formula & space group & case & method & remark & result & measured \\
\hline
tetragonal Pd₄Zr₃Sb₄ & No. 121 & - & DFT-r2SCAN & - & E_form -0.84 eV atom⁻¹ & - \\
tetragonal In₂Au₂Lu & No. 139 & on the lattice of LaAu2In2 & DFT-PBEsol & - & computed E_gap 0.00 eV & - \\
SrZnSi & P63/mmc & - & DFT-r2SCAN & - & ρ_calc 4.206 g/cm³; mean nearest-neighbour (NN) spacing 2.760 Å; cell length a 4.274 Å; c-axis length 9.038 Å; avg. NN distance at the Sr site (12 neighbors) 3.346 Å & density = 4.13 g/cm³ (Ni2In type, direct density measurement), a = 4.3, c = 9.02 Å (Ni2In type, X-ray diffraction) \\
cubic ZnPt₇ & No. 225 & - & rev-vdW-DF2 & - & lowest optical-branch frequency at the BZ center (negative for an imaginary mode) 75.03 cm-1 & - \\
orthorhombic BaSi2 & Pnma & - & DFT-r2SCAN & - & lowest optical-branch frequency at the BZ center (negative for an imaginary mode) 54.33 cm-1 & - \\
Rb2TiCl4Br2 & I4/mmm & +2.4% biaxial strain in the (001) plane & DFT-PBEsol & - & ΔE vs. the undeformed cell 1.811 meV atom⁻¹; mean biaxial stress (tension positive) 0.401 GPa & - \\
rhombohedral Pd₂CaSb & No. 166 & on the lattice of SrPd2Sb & DFT-r2SCAN & - & mean nearest-neighbour (NN) spacing 2.797 Å; avg. NN distance at the Ca site (14 neighbors) 3.485 Å & - \\
Heusler FeCo2Ge & Fm-3m & - & LAK & - & total magnetic moment per atom 1.50 μ_B/atom & saturation moment per atom = 1.385 μB (full-Heusler) \\
L12 trinickel aluminide & - & - & DFT (LDA) & - & mean density of states in a window of roughly ±0.2 eV centred on E_F 1.075 states/eV per atom; Fermi-surface average of v_F 2.214 10⁵ m/s; spin polarisation in the vicinity of the Fermi level -15.22 %; largest atomic spin magnetic moment 0.119 μB & ordered moment = 0.075 μB (cubic Cu3Au type (L1_2), for Ni, magnetisation) \\
beta-V2O5 & P21/m & -1.2% uniaxial strain along [100] & PBEsol+DMFT & - & long-time d-shell moment in the paramagnet (maximum over sites) 0.025 μB; maximum short-time (τ = 0) d-shell moment 1.463 μB & - \\
tetragonal Li₂RbCsSe₂ & No. 99 & - & DFT-PBEsol & - & E_form -1.20 eV atom⁻¹ & - \\
MnHfSb2 & P-3m1 & - & DFT-r2SCAN & - & total magnetic moment per atom 1.06 μ_B/atom & - \\
cubic ZnRb₂F₆ & No. 225 & on the lattice of Rb2HgF6 & AM05 & doubtful: a missing or small moment may come from starting with too little spin, or none & mean density of states in a window of roughly ±0.2 eV centred on E_F 1.672 states/eV per atom & - \\
tetragonal Ba₄Se₃Te & No. 139 & -0.5% uniaxial strain along [110] & DFT-r2SCAN & - & mean strain normal to the load axis 0.145 % & - \\
cubic PdMoTiHf & No. 216 & - & PET-OMat-S (machine-learned potential) & - & V/N 16.9 A^3/atom & - \\
Ba2AgPO6 & I4/m & - & DFT-r2SCAN & - & computed lowest direct bandgap 0.343 eV & - \\